Simulation summary

Formula & Symmetry & System & Theory & Remark & Result & measured \\
\hline
monoclinic CsBiFe$_{2}$O$_{5}$ & #13 & - & PET-OMat, harmonic (on a structure that the potential relaxed and DFT didn't) & - & lowest zone-center optical phonon frequency (MLIP, imaginary shown as negative) 51 cm⁻¹; highest zone-centre mode wavenumber from an ML force field neglecting LO/TO splitting 706 cm⁻¹; MLIP-predicted frequency of the softest cell-doubling mode (negative for an unstable mode) 36 cm⁻¹; MLIP minimum phonon frequency ω$_{min}$ (negative if imaginary, otherwise 0) 0 cm⁻¹; highest phonon wavenumber calculated with a machine-learning force field 717 cm⁻¹; mean phonon frequency ⟨ω⟩ (MLIP) 271 cm⁻¹ & - \\
trigonal NaMnCrF$_{6}$ & #163 & - & GGA-PBE & - & maximum local moment m$_{max}$ 4.21 μB; saturation magnetization 0.82 T; E(lowest non-FM order) − E(FM) 2 meV per magnetic atom & NaMnCrF6 (phase not stated): saturation moment per atom 0.67 μB (4.2 K) \\
trigonal Dy$_{2}$O$_{2}$Te (dysprosium oxide telluride) & #164 & - & GGA-PBE & 4f levels left out & calculated E$_{g}$^dir 0.80 eV & - \\
Ir2Pt7B & P-6m2 & - & r²SCAN & - & mean atomic volume 14 Å^3/atom & - \\
tetragonal Cu$_{2}$MgSnS$_{4}$ (copper magnesium tin sulfide) & #121 & - & HSE & - & calculated bandgap 1.5 eV & band gap 1.6 eV \\
monoclinic FeVF$_{6}$ & #14 & - & r2SCAN+U & - & E$_{f}$ -2.9 eV per atom & - \\
hexagonal ScRh$_{3}$B & #194 & - & r²SCAN & - & mean atomic volume 14 Å^3/atom & ScRh3B (Pm-3m): volume 13.56 Å³/atom (diffraction) \\
monoclinic MgMnHF$_{3}$ & #9 & - & r2SCAN+U & - & mean atomic volume 11 Å^3/atom & - \\
hexagonal BaSr$_{2}$Ag$_{3}$P$_{3}$ & #194 & - & r²SCAN & - & mean atomic volume 24 Å^3/atom & - \\
triclinic PbGe$_{2}$F$_{10}$ & #2 & - & r²SCAN & - & mean atomic volume 13 Å^3/atom & - \\
tetragonal HgCd$_{2}$I$_{6}$ & #121 & - & r²SCAN & - & D$_{calc}$ 3.86 g cm⁻³; energy relative to competing phases 21 meV/atom; cohesive energy per atom 1.71 eV per atom & - \\
K2SeBr6 & Fm-3m & - & HSE & - & calculated E$_{g}$^dir 2.64 eV & - \\
hexagonal RbFe$_{3}$O$_{6}$ & #176 & - & r2SCAN+U & - & D$_{calc}$ 3.83 g cm⁻³; energy relative to competing phases 98 meV/atom & - \\
monoclinic Rb$_{7}$Br$_{9}$ & #10 & - & evGW0 & - & calculated bandgap 5.4 eV & - \\
rhombohedral BaO (barium monoxide) & #160 & - & r²SCAN & - & calculated bandgap 2.8 eV & BaO (Fm-3m): band gap 3.9 eV \\
cubic RaBr$_{2}$ (radium dibromide) & #225 & - & r2SCAN+rVV10 & - & D$_{calc}$ 5.31 g cm⁻³; cohesive energy per atom 4.03 eV per atom & RaBr2 (Pnma): density 5.79 g/cm³ (given as specific gravity) \\
tetragonal Na$_{5}$Mn$_{6}$Sb$_{4}$P$_{2}$ & #139 & - & GGA-PBE & - & mean atomic volume 22 Å^3/atom & - \\
triclinic Li$_{4}$Cr$_{2}$RuO$_{7}$ & #1 & - & r2SCAN+rVV10 & - & D$_{calc}$ 4.80 g cm⁻³; energy relative to competing phases 37 meV/atom; cohesive energy per atom 5.03 eV per atom & - \\
rhombohedral NiFeO$_{3}$ & #148 & - & r2SCAN+U & - & mean atomic volume 10 Å^3/atom & - \\
BPO4 & Cc & - & r²SCAN & - & E$_{f}$ -2.5 eV per atom & - \\
tetragonal Cs$_{3}$RbAl$_{4}$Cl$_{16}$ & #81 & - & r²SCAN & - & ion-clamped dielectric constant (r²SCAN) 2.32 & - \\
cubic Mg$_{4}$Rh$_{7}$P$_{6}$ & #229 & - & r²SCAN & - & mean atomic volume 14 Å^3/atom & volume 14.18 Å³/atom (diffraction) \\
rhombohedral Ba$_{4}$Nb$_{2}$WO$_{12}$ & #160 & - & r²SCAN & - & E$_{f}$ -3.1 eV per atom & - \\
rhombohedral LiTi$_{2}$Cl$_{6}$ & #146 & element: Ti & PBEsol+U+V (U and V by linear response) & - & highest PBEsol+U+V on-site magnetic moment 1.49 μB & - \\